First-principles data

As_Si in rhombohedral Al3Co3Si in R-3m (1 in 4) was studied in DFT (r2SCAN), where its density of states within about 0.4 eV of the Fermi energy equals 0.383 states/eV per atom, its degree of spin polarisation around E_F equals 13.36 % and its largest atomic spin magnetic moment equals 0.553 μB.
Sn_Bi (site 2 of 3) in trigonal Bi2Te in P-3m1 (1 in 24) was studied in rVV10 (remark: doubtful), where its substitutional energy equals -0.34 eV.
Within hybrid DFT (HSE06), the (11-20) facet of hexagonal In2PtIrMg4 in P-6m2 (6.9 Å film) is found to have a calculated band gap of 0.00 eV.
Al substituting for Fe (site 1 of 2) in Fe3O4 in Amm2 (1 in 18) was studied in DFT (PBEsol) (remark: doubtful: the cell isn't fully relaxed), where its substitutional energy equals -3.44 eV.
Within hybrid DFT (HSE06), orthorhombic GaIr2Hf in Fmmm is found to have a bulk modulus B_0 of 239 GPa.
Within PET-OMat-S+D3(BJ) (machine-learned potential), Zn_S^{×} in trigonal Zn4SSe3 in P3m1 (32-atom cell, from the pure elements) is found to have a formation enthalpy of 4.57 eV.
Within HSE06+D3(BJ), Vac_Zr^{×} in trigonal PtZrHfTe6 in P3m1 (36-atom cell) is found to have a density of states within about 0.4 eV of the Fermi energy of 0.269 states/eV per atom.
monoclinic CdSbP in C2 was studied in HISS, where its calculated smallest direct gap equals 1.644 eV and its orientationally averaged effective hole mass (harmonic average) equals 0.194 m_0.
rhombohedral Pd4HfSc3 in R-3m was studied in hybrid DFT (HSE06) (remark: doubtful: it includes the strain energy of another functional's geometry), where its heat of formation equals -0.97 eV atom⁻¹.
Within MACE-MPA-0 (machine-learned potential), Sn_Ta (site 2 of 3) in tetragonal RhTa5 in P4/mmm (1 in 20) is found to have a substitutional energy of 0.15 eV.
Within DFT (r2SCAN), Sn substituting for Sb (site 4 of 6) in In5Ga2AsSb6 in Cm (4.17% Sn) is found to have a cell length a of 19.67 Å, a unit cell dimension b of 4.497 Å, a c of 11.03 Å, an average bond length at the dopant site (4 nearest neighbors) of 2.737 Å and a per-atom volume change ΔV/V_0 of -0.081 %.
tetragonal Al4Ga3ZnLa2 in P-4m2 was studied in HISS, where its density of states within about 0.4 eV of the Fermi energy equals 0.320 states/eV per atom.
Within DFT (r2SCAN), monoclinic Al4Ga6ScYN12 in C2 is found to have a heat of formation of -1.11 eV atom⁻¹.
Within hybrid DFT (HSE06), Na_Al (4-fold site) in brownmillerite Al2Ca2O5 (1 in 8) is found to have a calculated largest energy gap near the Fermi level of 3.296 eV, a calculated highest occupied to lowest unoccupied eigenvalue gap of 1.263 eV and a largest atomic spin magnetic moment of 0.622 μB.
The (110) surface of MgRuIrGe in F-43m (4.3 Å film) was studied in DFT (PBEsol), where its work function equals 4.20 eV.
When Zn2MgO3 (alloy, P63mc) is measured, the band gap is 3.99 eV (film, optical transmission). Mg_Zn^{×} (site 4 of 4) in orthorhombic Zn2MgO3 in Amm2 (24-atom cell) was studied in rVV10, where its calculated largest energy gap near the Fermi level equals 1.274 eV and its calculated highest occupied to lowest unoccupied eigenvalue gap equals 1.274 eV.
Within DFT (r2SCAN), monoclinic Ga5AlZn2Ti4 in Cm is found to have a mass density of 6.342 g/cm³, a mean nearest-neighbour distance of 2.688 Å, a cell length a of 7.601 Å, a unit cell dimension b of 7.963 Å, a c of 6.328 Å and a β (conventional cell) of 107.4 degrees.
FeCo2Ni4 in R3m was studied in DFT (PBEsol), where its net spin moment equals 1.19 Bohr magnetons per atom.
Within DFT (LDA), Vac_Sr^{×} (12-fold site) in cubic ZnSr4 in Pm-3m (35-atom cell) is found to have a density of states within about 0.4 eV of the Fermi energy of 0.985 states/eV per atom.
The (10-10) facet of hexagonal In3AuSr3Ge2 in P-62m (19.6 Å film) was studied in vdW-DF3-opt2, where its work function equals 3.04 eV.
Within DFT (PBEsol), the (110) surface of FePt4Pd in P4/mmm (3.9 Å film) is found to have a mean nearest-neighbour distance of 2.618 Å, a slab thickness between the outermost nuclei of 1.949 Å and a smallest interatomic separation of 2.566 Å.
Within MACE-MPA-0 (machine-learned potential), ZrSc3Co8Al4 in Pm-3m is found to have an isotropic shear modulus μ (Hill approximation) of 68.39 GPa, a Young's modulus (Voigt–Reuss–Hill average) of 178.6 GPa, a C11 of 227.9 GPa, a C12 of 115.9 GPa, a C44 of 78.16 GPa and a largest normal-mode wavenumber at the simulation cell's Brillouin-zone center of 309.8 cm-1.
As measured, AgCl (Fm-3m) has an electron affinity of 3 eV. Within mTASK, the (100) facet of tetragonal AgCl in P4_2/mnm (10.6 Å film) is found to have an E_vac − E_CBM of 3.24 eV.
S substituting for O (site 6 of 8) in BiNbO4 in P-1 (1 in 16) was studied in hybrid DFT (HSE06), where its cell length a equals 5.623 Å, its unit cell dimension b equals 7.958 Å, its c equals 7.957 Å, its average bond length at the dopant site (2 nearest neighbors) equals 2.475 Å and its per-atom volume change ΔV/V_0 equals 5.710 %.
Within DFT (PBEsol), the (100) facet of tetragonal SnTiZr in I4/mmm (7.9 Å film) is found to have a density of states within about 0.2 eV of the Fermi energy of 1.141 states/eV per atom and a degree of spin polarisation around E_F of -0.04 %.
monoclinic PdRbCsSe2 in C2/m was studied in PBEsol+DMFT, where its max. long-lived d moment (PM state) equals 0.011 μB and its largest equal-time local magnetic moment of any d shell equals 0.770 μB.
Within hybrid DFT (HSE06), rhombohedral GaRuCa2 in R3m is found to have a density of states within about 0.4 eV of the Fermi energy of 0.544 states/eV per atom.
Experimentally, Ag3AsO4 (P-43n) has a band gap of 1.6 eV (powder). rhombohedral Ag3AsO4 in R3c was studied in HISS, where its calculated largest energy gap near the Fermi level equals 2.307 eV and its calculated highest occupied to lowest unoccupied eigenvalue gap equals 2.307 eV.
Within HISS, monoclinic VTi3C2N2 in Cm is found to have a density of states within about 0.4 eV of the Fermi energy of 0.291 states/eV per atom.
The (100) surface of Ni6SnSe2 in I4mm (5.5 Å film) was studied in SOGGA, where its density of states within about 0.2 eV of the Fermi energy equals 0.888 states/eV per atom.
Within hybrid DFT (HSE06), C_i^{×} in tetragonal In5MgSe8 in I-4m2 (28-atom cell) is found to have a density of states within about 0.4 eV of the Fermi energy of 0.073 states/eV per atom.
The (110) facet of tetragonal CrMoV2 in P4/mmm (8.4 Å film) was studied in r²SCAN+rVV10, where its density of states within about 0.2 eV of the Fermi energy equals 0.975 states/eV per atom.